Computed values

Q: What does r²SCAN give for LiY$_2$TlO in P4/mmm?
A: The compression modulus is 81 GPa.

Task: estimate the r²SCAN result for K2ZrO3 in Pnma.
Answer: compression modulus 51 GPa

Q: What does r²SCAN+U give for TiV$_3$O$_9$ in Cc?
A: The altermagnetic (AM) stabilisation energy ΔE = min(E$_{non}$-AM) − min(E$_{AM}$) is -3.0 meV per magnetic atom.

Task: estimate the r²SCAN, Reuss's bound at 300 K result for CoTi$_4$S$_8$ in C2/m.
Answer: bulk modulus (Reuss bound) at 300 K calculated with r²SCAN 56.6 GPa

Task: estimate the r²SCAN result for K$_{10}$Co$_4$O$_9$ in P1.
Answer: E$_{form}$ -1.4 eV per atom

Q: What does r²SCAN give for Mg$_2$Rh$_3$Si (01$\bar{1}$2) in R$\bar{3}$m?
A: The surface energy γ is 1.6 J/m².

Task: estimate the r²SCAN result for LaYMn4Si4 in P4/mmm.
Answer: highest magnetic moment on any atom 3.40 Bohr magnetons, saturation magnetisation μ_0M_s 0.00 T, absolute DOS spin polarization at E$_F$ 0.00 % and energy by which FM order is favored over the best competing order -106 meV per magnetic atom

Task: estimate the r²SCAN result for La$_{12}$Co$_6$Ge in Im$\bar{3}$.
Answer: E$_{form}$ -0.1 eV per atom

Task: estimate the r²SCAN result for tau-MnAl.
Answer: modulus of elasticity in shear 83 GPa and Young's modulus of elasticity 193 GPa

Task: estimate the r²SCAN+U result for MgV4O10 in Amm2.
Answer: calculated energy band gap 0.5 eV

Task: estimate the r²SCAN+U result for Co2V2O7 in P21/c.
Answer: atomic volume 12 Å^3/atom
Experiment gives it a volume of 11.71 Å³/atom (diffraction).

Task: estimate the r²SCAN+rVV10 result for the (110) surface plane of InO(OH) in Pmn2$_1$.
Answer: valence band maximum below the vacuum level 6.8 eV

Q: What does r²SCAN give for beta-Ti$_3$Au (211) in Pm$\bar{3}$n?
A: The surface energy γ is 2.1 J/m².

Q: What does r²SCAN+rVV10 give for Ca5Al2Sb6 in Pbam?
A: The net magnetization is 0.0 μB/atom.

Task: estimate the r²SCAN+U result for Mg2MnWO6 in R3.
Answer: calculated energy band gap 2.4 eV

Task: estimate the r²SCAN result for pyrite-type MnS$_2$.
Answer: D$_{calc}$ 3.56 g cm⁻³, energy above the convex hull of competing phases 64 meV atom⁻¹ and atomization energy per atom 3.76 eV per atom
In experiments on it, the density is 3.463 g/cm³ (cubic).

Task: estimate the G0W0 with spin-orbit coupling result for Ga4Al2O9 in P-3c1.
Answer: calculated energy band gap 6.4 eV

Task: estimate the HSE result for BaNb$_2$O$_3$(PO$_4$)$_2$ in R$\bar{3}$m.
Answer: calculated energy band gap 3.5 eV
Measurements on it find a band gap of 3.55 eV (powder, UV/Vis spectroscopy).

Task: estimate the GGA-PBEsol result for TlNi2S2 in I4/mmm.
Answer: atomic volume 17 Å^3/atom
Experiment gives it a volume of 18.36 Å³/atom (diffraction).

Q: What does HSE give for Sr$_3$Co$_2$O$_6$ in R$\bar{3}$c?
A: The E$_{form}$ is -2.2 eV per atom.

Task: estimate the r²SCAN+DMFT at 600 K with a fixed double counting, paramagnetic result for Ti2VPd in P4/mmm.
Answer: gap in the paramagnetic DMFT spectral function 0.0 eV, DMFT mass enhancement 1.28 and equal-time local moment from DMFT 1.935 Bohr magnetons

Task: estimate the the RPA on the bulk modulus (on r²SCAN's orbitals) result for ZnAlSbTe in R3m.
Answer: RPA bulk modulus 55.4 GPa

Q: What does r²SCAN+U give for Nb$_4$VO$_{12}$ in P1?
A: The E(lowest collinear) − E(spin spiral) is 0.0 meV per magnetic atom, the spin-spiral turn angle between the closest neighbors that turn, measured from collinear alignment is 0.00 deg and the spin-spiral twist rate q is 0 ° per nm.

Q: What does r²SCAN give for PdGa2 in Fm-3m?
A: The energy difference (rutile type minus reference structure) is 189 meV atom⁻¹.

Task: estimate the r²SCAN result for ZrAs in Fm$\bar{3}$m.
Answer: net magnetization 0.0 μB/atom

Q: What does r²SCAN+U+rVV10 give for Cu$_2$MoO$_4$ in Fddd?
A: The E$_{form}$ is -1.2 eV per atom.

Task: estimate the AFQMC on cohesion (with the RPA's size correction) result for GaGeAs in Imm2.
Answer: atomisation energy per atom calculated with AFQMC 3.54 eV per atom and fraction of the cohesive energy due to electron correlation 49 %

Task: estimate the r²SCAN result for MnNiAl$_2$ in I4/mmm.
Answer: atomic volume 13 Å^3/atom

Q: What does r²SCAN give for Sc$_3$Ni$_2$Ir in P$\bar{3}$m1?
A: The gravimetric H$_2$ uptake in the first step is 0.23 %.

Q: What does r²SCANh give for ScInS$_3$ in I4$_1$/amd?
A: The E$_{form}$ is -1.5 eV per atom.

Task: estimate the r²SCAN result for Zr$_2$Rh$_5$Ga in Pbam.
Answer: E$_{form}$ -0.9 eV per atom

Task: estimate the HSE result for Pb$_2$CdO$_2$Cl$_2$ in C2/m.
Answer: calculated smallest direct band-gap energy E$_g$,dir 3.50 eV and calculated E$_g$^SOC 3.20 eV